{"compound": "Ga4As3", "space_group": "R-3m, no. 166", "method": "PET-OMat-S (machine-learned potential)", "G_VRH [GPa]": 5.97, "isotropic Young's modulus in the Voigt–Reuss–Hill (VRH) scheme [GPa]": 17.27, "single-crystal elastic constant C11 [GPa]": 62.83, "single-crystal elastic constant C12 [GPa]": 47.58, "single-crystal elastic constant C13 [GPa]": 48.55, "single-crystal elastic constant C33 [GPa]": 62.29}
{"compound": "ZrSiC2", "space_group": "P63mc", "method": "PET-OMAD-S (machine-learned potential)", "G_VRH [GPa]": 56.21, "isotropic Young's modulus in the Voigt–Reuss–Hill (VRH) scheme [GPa]": 151.0, "single-crystal elastic constant C11 [GPa]": 260.1, "single-crystal elastic constant C12 [GPa]": 99.40, "single-crystal elastic constant C13 [GPa]": 103.8, "single-crystal elastic constant C33 [GPa]": 312.4}
{"compound": "ordered Sc0.5In0.5N", "space_group": "P4/mmm, no. 123", "method": "DFT-PBE", "G_VRH [GPa]": 111.5, "isotropic Young's modulus in the Voigt–Reuss–Hill (VRH) scheme [GPa]": 276.5, "single-crystal elastic constant C11 [GPa]": 354.4, "single-crystal elastic constant C12 [GPa]": 67.25, "single-crystal elastic constant C13 [GPa]": 120.1}
{"compound": "In2Ga2P3Sb", "space_group": "Pm, no. 6", "method": "SevenNet-0 (machine-learned potential)", "G_VRH [GPa]": 20.37, "isotropic Young's modulus in the Voigt–Reuss–Hill (VRH) scheme [GPa]": 53.87}
{"compound": "TiPdS4", "space_group": "P2/m, no. 10", "system": "cell parameters taken from HfPdS4", "method": "rVV10", "G_VRH [GPa]": 16.68, "isotropic Young's modulus in the Voigt–Reuss–Hill (VRH) scheme [GPa]": 41.05, "Hill-averaged Poisson ratio": 0.231}
{"compound": "BaSrCu2O4", "space_group": "Amm2, no. 38", "method": "MACE-MPA-0 (machine-learned potential)", "G_VRH [GPa]": 35.05, "isotropic Young's modulus in the Voigt–Reuss–Hill (VRH) scheme [GPa]": 92.49}
{"compound": "wurtzite GaN", "space_group": "P63mc, no. 186", "method": "DFT (LDA)", "G_VRH [GPa]": 113.2, "isotropic Young's modulus in the Voigt–Reuss–Hill (VRH) scheme [GPa]": 286.4, "single-crystal elastic constant C11 [GPa]": 366.5, "single-crystal elastic constant C12 [GPa]": 138.4, "single-crystal elastic constant C13 [GPa]": 101.0, "experimental value": "shear modulus = 121 GPa (hexagonal, Voigt average of measured single-crystal stiffnesses), Young's modulus = 295 GPa (nanoindentation), C11 = 390 GPa (298 K), C12 = 145 GPa (single crystal, 300 K), C13 = 106 GPa (wurtzite, single crystal, bulk)"}
{"compound": "CaPb3", "space_group": "Pm-3m", "system": "on the lattice of LaPb3", "method": "MACE-MPA-0 (machine-learned potential)", "G_VRH [GPa]": 14.70, "isotropic Young's modulus in the Voigt–Reuss–Hill (VRH) scheme [GPa]": 38.69, "single-crystal elastic constant C11 [GPa]": 49.39, "single-crystal elastic constant C12 [GPa]": 27.74, "single-crystal elastic constant C44 [GPa]": 18.05, "Hill-averaged Poisson ratio": 0.316}
{"compound": "rock salt SnSe", "space_group": "Fm-3m, no. 225", "method": "DFT-r2SCAN", "G_VRH [GPa]": 32.32, "isotropic Young's modulus in the Voigt–Reuss–Hill (VRH) scheme [GPa]": 80.81, "single-crystal elastic constant C11 [GPa]": 137.5, "single-crystal elastic constant C12 [GPa]": 12.10, "single-crystal elastic constant C44 [GPa]": 20.04, "Hill-averaged Poisson ratio": 0.250, "experimental value": "SnSe (α, Pnma): shear modulus = 16 GPa, Young's modulus = 39 GPa, Poisson's ratio = 0.22"}
{"compound": "GaIn3N4", "space_group": "P-43m", "method": "PET-OMAD-S (machine-learned potential)", "G_VRH [GPa]": 60.24, "isotropic Young's modulus in the Voigt–Reuss–Hill (VRH) scheme [GPa]": 158.2, "single-crystal elastic constant C11 [GPa]": 188.3, "single-crystal elastic constant C12 [GPa]": 117.1, "single-crystal elastic constant C44 [GPa]": 85.72}
{"compound": "CsGeClI2", "space_group": "Pmmm", "method": "PET-OMAD-S (machine-learned potential)", "G_VRH [GPa]": 10.47, "isotropic Young's modulus in the Voigt–Reuss–Hill (VRH) scheme [GPa]": 26.90, "Hill-averaged Poisson ratio": 0.284, "longitudinal sound velocity v_l (polycrystalline) [km/s]": 2.758, "transverse elastic wave velocity in the polycrystal [km/s]": 1.515, "Debye temperature (elastic) [K]": 152.3}
{"compound": "Ca2AsH", "space_group": "P4/mmm, no. 123", "method": "DFT-PBE", "G_VRH [GPa]": 30.87, "isotropic Young's modulus in the Voigt–Reuss–Hill (VRH) scheme [GPa]": 74.73, "single-crystal elastic constant C11 [GPa]": 90.30, "single-crystal elastic constant C12 [GPa]": 33.96, "single-crystal elastic constant C13 [GPa]": 8.57, "single-crystal elastic constant C33 [GPa]": 104.7}
{"compound": "ScAsO4", "space_group": "I-4, no. 82", "method": "DFT-PBE", "G_VRH [GPa]": 8.07, "isotropic Young's modulus in the Voigt–Reuss–Hill (VRH) scheme [GPa]": 20.14, "single-crystal elastic constant C11 [GPa]": 30.22, "single-crystal elastic constant C12 [GPa]": -3.56, "single-crystal elastic constant C13 [GPa]": 9.92}
{"compound": "ZnIn2S4", "space_group": "I-4, no. 82", "method": "SevenNet-l3i5 (machine-learned potential)", "G_VRH [GPa]": 16.75, "isotropic Young's modulus in the Voigt–Reuss–Hill (VRH) scheme [GPa]": 43.05, "single-crystal elastic constant C11 [GPa]": 44.83, "single-crystal elastic constant C12 [GPa]": 28.51, "single-crystal elastic constant C13 [GPa]": 26.03, "single-crystal elastic constant C33 [GPa]": 49.36}
{"compound": "SrCaSn2O6", "space_group": "P4/mmm, no. 123", "method": "DFT-PBEsol", "G_VRH [GPa]": 88.26, "isotropic Young's modulus in the Voigt–Reuss–Hill (VRH) scheme [GPa]": 223.5, "single-crystal elastic constant C11 [GPa]": 311.7, "single-crystal elastic constant C12 [GPa]": 84.29, "single-crystal elastic constant C13 [GPa]": 81.83}
{"compound": "wurtzite SiGe", "space_group": "P63mc", "method": "Tersoff (force field)", "G_VRH [GPa]": 56.95, "isotropic Young's modulus in the Voigt–Reuss–Hill (VRH) scheme [GPa]": 140.1, "E − E(I-4m2) [meV atom⁻¹]": 1.37, "Hill-averaged Poisson ratio": 0.230, "empirically estimated Vickers hardness [GPa]": 8.599, "longitudinal sound velocity v_l (polycrystalline) [km/s]": 6.425}
{"compound": "Ru4Rh2CoCuAl8", "space_group": "Cmmm, no. 65", "method": "SevenNet-l3i5 (machine-learned potential)", "G_VRH [GPa]": 60.67, "isotropic Young's modulus in the Voigt–Reuss–Hill (VRH) scheme [GPa]": 164.4}
{"compound": "ordered CsCl0.5Br0.5", "space_group": "Fm-3m, no. 225", "method": "DFT-PBEsol", "G_VRH [GPa]": 9.24, "isotropic Young's modulus in the Voigt–Reuss–Hill (VRH) scheme [GPa]": 23.46, "single-crystal elastic constant C11 [GPa]": 33.73, "single-crystal elastic constant C12 [GPa]": 8.62, "single-crystal elastic constant C44 [GPa]": 7.51}
{"compound": "fcc Cu", "method": "EAM (force field)", "G_VRH [GPa]": 47.97, "isotropic Young's modulus in the Voigt–Reuss–Hill (VRH) scheme [GPa]": 128.9, "single-crystal elastic constant C11 [GPa]": 170.0, "single-crystal elastic constant C12 [GPa]": 121.8, "single-crystal elastic constant C44 [GPa]": 75.82, "experimental value": "shear modulus = 46 GPa (298 K, annealed), Young's modulus = 117 GPa (bulk material), C11 = 170.2 GPa (single crystal), C12 = 121.4 GPa (single crystal, 300 K), C44 = 75 GPa (from elastic measurements)"}
{"compound": "YSc2In2N5", "space_group": "Imm2, no. 44", "method": "DFT-r2SCAN", "G_VRH [GPa]": 117.1, "isotropic Young's modulus in the Voigt–Reuss–Hill (VRH) scheme [GPa]": 291.4, "Hill-averaged Poisson ratio": 0.244, "longitudinal sound velocity v_l (polycrystalline) [km/s]": 7.388, "transverse elastic wave velocity in the polycrystal [km/s]": 4.300}
{"compound": "TaWMoP3", "space_group": "P-6m2, no. 187", "system": "ordered, space group P-6m2, 14% unlike pairs", "method": "SevenNet-l3i5 (machine-learned potential)", "G_VRH [GPa]": 96.91, "isotropic Young's modulus in the Voigt–Reuss–Hill (VRH) scheme [GPa]": 256.0, "frequency of the highest optical mode at Γ in the computed cell [1/cm]": 434.9, "total energy with respect to the P3m1-ordered phase [meV atom⁻¹]": 2.728}
{"compound": "B2 SiRu", "system": "cell parameters taken from AlRu", "method": "rev-vdW-DF2", "G_VRH [GPa]": 75.24, "isotropic Young's modulus in the Voigt–Reuss–Hill (VRH) scheme [GPa]": 199.3, "single-crystal elastic constant C11 [GPa]": 402.0, "single-crystal elastic constant C12 [GPa]": 83.18, "single-crystal elastic constant C44 [GPa]": 43.10}
{"compound": "HfVMnOs", "space_group": "F-43m, no. 216", "method": "SevenNet-0 (machine-learned potential)", "G_VRH [GPa]": 22.26, "isotropic Young's modulus in the Voigt–Reuss–Hill (VRH) scheme [GPa]": 63.99, "single-crystal elastic constant C11 [GPa]": 207.4, "single-crystal elastic constant C12 [GPa]": 151.7, "single-crystal elastic constant C44 [GPa]": 19.14, "Hill-averaged Poisson ratio": 0.437}
{"compound": "Te", "space_group": "Pmma, no. 51", "method": "MACE-MPA-0 (machine-learned potential)", "remark": "doubtful", "G_VRH [GPa]": 10.09, "isotropic Young's modulus in the Voigt–Reuss–Hill (VRH) scheme [GPa]": 28.02, "single-crystal elastic constant C11 [GPa]": 74.00, "single-crystal elastic constant C12 [GPa]": 25.85, "single-crystal elastic constant C44 [GPa]": 5.12, "Hill-averaged Poisson ratio": 0.389, "experimental value": "Te (P3121): shear modulus = 15.4 GPa, Young's modulus = 41.3 GPa; Te (hexagonal, P3121): Poisson's ratio = 0.33"}
{"compound": "Ru4GeSi3", "space_group": "R3", "method": "DFT-PBEsol", "G_VRH [GPa]": 104.8, "isotropic Young's modulus in the Voigt–Reuss–Hill (VRH) scheme [GPa]": 271.7, "single-crystal elastic constant C11 [GPa]": 380.6, "single-crystal elastic constant C12 [GPa]": 154.3, "single-crystal elastic constant C13 [GPa]": 131.4}
{"compound": "AgBiSbI", "space_group": "R3m", "method": "MACE-MPA-0+D3(BJ) (machine-learned potential)", "G_VRH [GPa]": 5.94, "isotropic Young's modulus in the Voigt–Reuss–Hill (VRH) scheme [GPa]": 16.56, "single-crystal elastic constant C11 [GPa]": 42.28, "single-crystal elastic constant C12 [GPa]": 20.73, "single-crystal elastic constant C13 [GPa]": 18.90, "single-crystal elastic constant C33 [GPa]": 33.54}
{"compound": "rhombohedral CsGeCl3", "space_group": "R3m", "system": "on the lattice of CsGeBr3", "method": "DFT-PBEsol", "G_VRH [GPa]": 4.94, "isotropic Young's modulus in the Voigt–Reuss–Hill (VRH) scheme [GPa]": 11.08, "single-crystal elastic constant C11 [GPa]": 10.74, "single-crystal elastic constant C12 [GPa]": 0.93, "single-crystal elastic constant C13 [GPa]": 2.73}
{"compound": "SnCd3Se2Te2", "space_group": "C2/m, no. 12", "method": "PET-OMAD-S (machine-learned potential)", "G_VRH [GPa]": 23.86, "isotropic Young's modulus in the Voigt–Reuss–Hill (VRH) scheme [GPa]": 62.28, "Hill-averaged Poisson ratio": 0.305, "longitudinal sound velocity v_l (polycrystalline) [km/s]": 3.472, "transverse elastic wave velocity in the polycrystal [km/s]": 1.839, "Debye temperature (elastic) [K]": 207.7}
{"compound": "PtCoGeSi", "space_group": "Pmn21, no. 31", "method": "MACE-MPA-0 (machine-learned potential)", "G_VRH [GPa]": 70.03, "isotropic Young's modulus in the Voigt–Reuss–Hill (VRH) scheme [GPa]": 183.8}
{"compound": "PtCo2Si6", "space_group": "P-3m1", "method": "PET-OMat-S (machine-learned potential)", "G_VRH [GPa]": 50.38, "isotropic Young's modulus in the Voigt–Reuss–Hill (VRH) scheme [GPa]": 135.6, "single-crystal elastic constant C11 [GPa]": 214.2, "single-crystal elastic constant C12 [GPa]": 97.62, "single-crystal elastic constant C13 [GPa]": 121.4, "single-crystal elastic constant C33 [GPa]": 205.8}
{"compound": "Sn4SSeTe2", "space_group": "P2/m, no. 10", "method": "PET-OMat-S (machine-learned potential)", "G_VRH [GPa]": 22.10, "isotropic Young's modulus in the Voigt–Reuss–Hill (VRH) scheme [GPa]": 57.18, "Hill-averaged Poisson ratio": 0.294, "longitudinal sound velocity v_l (polycrystalline) [km/s]": 3.574, "transverse elastic wave velocity in the polycrystal [km/s]": 1.931, "Debye temperature (elastic) [K]": 207.8}
{"compound": "L12 Ni3Fe", "space_group": "Pm-3m", "method": "SevenNet-0 (machine-learned potential)", "G_VRH [GPa]": 54.55, "isotropic Young's modulus in the Voigt–Reuss–Hill (VRH) scheme [GPa]": 148.2, "single-crystal elastic constant C11 [GPa]": 218.6, "single-crystal elastic constant C12 [GPa]": 152.2, "single-crystal elastic constant C44 [GPa]": 76.12, "Hill-averaged Poisson ratio": 0.358, "experimental value": "C11 = 246 GPa (298 K), C12 = 148 GPa (298 K), C44 = 123 GPa (rectangular parallelepiped resonance)"}